Within MACE-MPA-0 (machine-learned potential), FeNi5B4 in C2/m is found to have a Debye temperature (elastic) of 507.2 K.
Within HSE, K2PtTe2 in Immm is found to have an a-axis lattice constant of 3.985 Å, a b lattice parameter of 7.959 Å, a c-axis lattice parameter of 10.40 Å, a density ρ of 5.319 g cm⁻³, a mean nearest-neighbour distance of 2.998 Å and a mean interatomic distance between tellurium and its 2 nearest neighbouring atoms of 2.644 Å.
Na substituting for Sr in SrAl4O7 in C2/c (1 in 4) was studied in DD-RSH-CAM (remark: doubtful), where its calculated widest gap in the density of states around E_F equals 5.198 eV. In the lab, SrAl4O7 (C2/c) shows an optical gap of 5.11 eV (powder, doped with 15% Dy3+, combustion synthesis, UV absorption).
A (010) slab of MgHgS2 in Pmc2_1 (film thickness 14.0 Å) was studied in HSE, where its ionization energy equals 6.8 eV.
Within EAM (force field), the (010) surface of PtPd5 in C2/m (16.5 Å film) is found to have an E_surf of 1.8 J m⁻².
Within HSE, a (001) slab of Ag4TeO5 in I4/m (film thickness 7.8 Å) (remark: doubtful: this k-mesh is coarse for a metal) is found to have an ionization energy of 6.4 eV.
Within r²SCAN+D4, Be substituting for In (3-fold site) in In3Se4 in R-3m (1 in 12) (remark: doubtful) is found to have a substitution energy E_sub of -0.1 eV.
A slab model of the (110) surface of Ir4Rh4Ni (thickness t ≈ 11 Å (ordered-cell indices), Zn substitution at the outermost Ir sites) was studied in GGA-PBEsol, where its density of states N(E) averaged over approximately E_F ± 0.2 eV equals 1.312 states/eV per atom.
Au4Sn3Sb in Pmm2 was studied in HSE, where its density of states N(E) averaged over approximately E_F ± 0.4 eV equals 0.360 states/eV per atom.
Co2NiAgAl4 in Cmmm was studied in PET-OMat-S (machine-learned potential), where its B_0 equals 144 GPa.
Within GGA-PBEsol, BaNiGe in Cmce is found to have a V/N of 24 Å³/atom. In experiments on BaNiGe (Pnma), the volume is 25.03 Å³/atom (293 K, diffraction).
Within r²SCAN+rVV10, S-site Br (site 2 of 2) in Tl3BS3 in P2_1/m (substitution level 1/12) (remark: doubtful) is found to have a substitution energy E_sub of 0.7 eV.